HISS run on W3Cr (Cmmm) finished: density of states within about 0.2 eV of the Fermi level = 0.311 states/eV per atom, mean Fermi velocity = 7.346 10⁵ m/s
optB88-vdW run on Ni₂LaCaSi₄ (#38), at 6 GPa finished: density of states within about 0.2 eV of the Fermi level = 0.413 states/eV per atom
PBEsol run on V3IrPt2 (C2/m) finished: density of states within about 0.2 eV of the Fermi level = 0.736 states/eV per atom, shear modulus (Hill average) = 154.9 GPa, Young's modulus (Hill average) = 392.8 GPa, Poisson's ratio (Hill average) = 0.268, longitudinal speed of sound in a polycrystal = 5.723 km/s, transverse speed of sound in a polycrystal = 3.224 km/s
AM05 run on SnSi3 (Cmcm), -2% biaxial strain in the (001) plane finished: density of states within about 0.2 eV of the Fermi level = 0.113 states/eV per atom
HSE06 run on AlAgAu₂ (#123) finished: density of states within about 0.2 eV of the Fermi level = 0.217 states/eV per atom, mean Fermi velocity = 13.14 10⁵ m/s
AM05 run on Ag₂Ni₃Co (#10), using the CoNi₃Cu₂ cell parameters finished: density of states within about 0.2 eV of the Fermi level = 1.047 states/eV per atom, spin polarisation near the Fermi level = -66.28 %, largest spin moment on one atom = 1.554 μB
HSE12s run on Au₃Pt (#123) finished: density of states within about 0.2 eV of the Fermi level = 0.284 states/eV per atom, mean Fermi velocity = 11.76 10⁵ m/s
AM05 run on RuPtP (F-43m) finished: density of states within about 0.2 eV of the Fermi level = 0.346 states/eV per atom, mean Fermi velocity = 8.417 10⁵ m/s
r2SCAN+rVV10 run on Pt₂ZrSSe₅ (#156) finished: density of states within about 0.2 eV of the Fermi level = 0.102 states/eV per atom
HSE06 run on NbNiCuIn (F-43m) finished: density of states within about 0.2 eV of the Fermi level = 0.417 states/eV per atom, mean Fermi velocity = 5.123 10⁵ m/s, shear modulus (Hill average) = 60.29 GPa, Young's modulus (Hill average) = 161.2 GPa, elastic constant C11 = 206.6 GPa, elastic constant C12 = 143.5 GPa
optB88-vdW run on Al₅Ru (#189) finished: density of states within about 0.2 eV of the Fermi level = 0.386 states/eV per atom
rVV10 run on As₅P₃ (#156), +2% [112̄0] uniaxial strain finished: density of states within about 0.2 eV of the Fermi level = 0.150 states/eV per atom, energy relative to the unstrained cell = 3.025 meV/atom, uniaxial stress, positive in tension = 1.889 GPa
LDA run on ordered In₀.₅Al₀.₅Sb (#59) finished: density of states within about 0.2 eV of the Fermi level = 0.394 states/eV per atom
PBEsol run on Zr₅Te (#12) finished: density of states within about 0.2 eV of the Fermi level = 1.109 states/eV per atom, shear modulus (Hill average) = 24.84 GPa, Young's modulus (Hill average) = 68.95 GPa, Poisson's ratio (Hill average) = 0.388, longitudinal speed of sound in a polycrystal = 4.289 km/s, transverse speed of sound in a polycrystal = 1.837 km/s
WC run on PdTe2 (P-3m1), +1% uniaxial strain along [11-20] finished: density of states within about 0.2 eV of the Fermi level = 0.489 states/eV per atom, mean Fermi velocity = 6.315 10⁵ m/s
PBEsol run on Pd2SiGe2 (Cm) finished: density of states within about 0.2 eV of the Fermi level = 0.388 states/eV per atom
PBEsol run on BaTeSe₂ (#99), (001) plane strained biaxially by +2%, remaining dimensions unchanged (remark: doubtful: the k-points may have missed a band edge, or a crossing of bands) finished: density of states within about 0.2 eV of the Fermi level = 0.071 states/eV per atom
SOGGA11 run on CsCl-type HfRh finished: density of states within about 0.2 eV of the Fermi level = 0.862 states/eV per atom, mean Fermi velocity = 5.687 10⁵ m/s
rSCAN run on Al₂ZnPt₅ (#65) finished: density of states within about 0.2 eV of the Fermi level = 0.160 states/eV per atom
r2SCAN run on Al₂RuY (#63) finished: density of states within about 0.2 eV of the Fermi level = 0.667 states/eV per atom
LDA run on bcc Mo, [110] axis strained by +1%, remaining dimensions unchanged finished: density of states within about 0.2 eV of the Fermi level = 0.629 states/eV per atom, mean Fermi velocity = 8.068 10⁵ m/s, Drude plasma energy (mean over directions) = 8.943 eV, resistivity times mean free path, ρλ (mean over directions) = 5.789 10⁻¹⁶ Ω m², energy relative to the unstrained cell = 1.962 meV/atom, uniaxial stress, positive in tension = 4.521 GPa [lab value: Mo (Im-3m): product of resistivity and mean free path 7.7 10⁻¹⁶ Ω m² (film, 295 K, by Fuchs' model, Fuchs-Sondheimer fit of resistivity against thickness); unstrained Mo (Im-3m): plasma energy 7.2 eV (295 K, Drude fit)]
HSE06 run on SnNi₆Hf (#187) finished: density of states within about 0.2 eV of the Fermi level = 0.288 states/eV per atom
r2SCAN run on HfCaP (#129) finished: density of states within about 0.2 eV of the Fermi level = 0.281 states/eV per atom, Drude plasma energy (mean over directions) = 3.166 eV, Drude plasma energy (in the basal plane) = 3.813 eV, Drude plasma energy (along c) = 0.993 eV, resistivity times mean free path, ρλ (mean over directions) = 27.67 10⁻¹⁶ Ω m², resistivity times mean free path, ρλ (in the basal plane) = 19.07 10⁻¹⁶ Ω m²
optB88-vdW run on AuF₂ (#64), +2% [001] uniaxial strain finished: density of states within about 0.2 eV of the Fermi level = 0.512 states/eV per atom, energy relative to the unstrained cell = 0.305 meV/atom, uniaxial stress, positive in tension = 0.408 GPa
r2SCAN run on NbMoB2 (Amm2) finished: density of states within about 0.2 eV of the Fermi level = 0.375 states/eV per atom, mean Fermi velocity = 5.693 10⁵ m/s, Drude plasma energy (mean over directions) = 5.947 eV, resistivity times mean free path, ρλ (mean over directions) = 9.119 10⁻¹⁶ Ω m²
MGGAC run on Au2GeSTe2 (P3m1), on the lattice of In2GeSTe2 (remark: doubtful: a control may not isolate what it is meant to, or may not be quite as described) finished: density of states within about 0.2 eV of the Fermi level = 0.511 states/eV per atom
HSE06 run on Ru₂MoTi₃ (#123), using the Zr₃MoRu₂ cell parameters finished: density of states within about 0.2 eV of the Fermi level = 0.647 states/eV per atom
PBEsol run on In₂AuPd (#164), -1.5% (0001) biaxial strain finished: density of states within about 0.2 eV of the Fermi level = 0.434 states/eV per atom, mean Fermi velocity = 8.949 10⁵ m/s, energy relative to the unstrained cell = 4.657 meV/atom, mean in-plane stress, positive in tension = -2.297 GPa
PBEsol run on Pt6CdAg3 (Pm), +1.5% biaxial strain in the (010) plane finished: density of states within about 0.2 eV of the Fermi level = 0.639 states/eV per atom, mean in-plane stress, positive in tension = 5.047 GPa
PBEsol+SOC run on AlTiSc₂ (#225) finished: density of states within about 0.2 eV of the Fermi level = 1.090 states/eV per atom, largest spin moment on one atom = 1.379 μB, largest orbital moment on one atom, in size = 0.018 μB
WC run on ZnPdCuMg (#216) finished: density of states within about 0.2 eV of the Fermi level = 0.324 states/eV per atom, mean Fermi velocity = 10.60 10⁵ m/s
PBEsol run on NiB₄ (#166) finished: density of states within about 0.2 eV of the Fermi level = 0.176 states/eV per atom, shear modulus (Hill average) = 165.7 GPa, Young's modulus (Hill average) = 410.6 GPa, elastic constant C11 = 404.4 GPa, elastic constant C12 = 134.3 GPa, elastic constant C13 = 189.2 GPa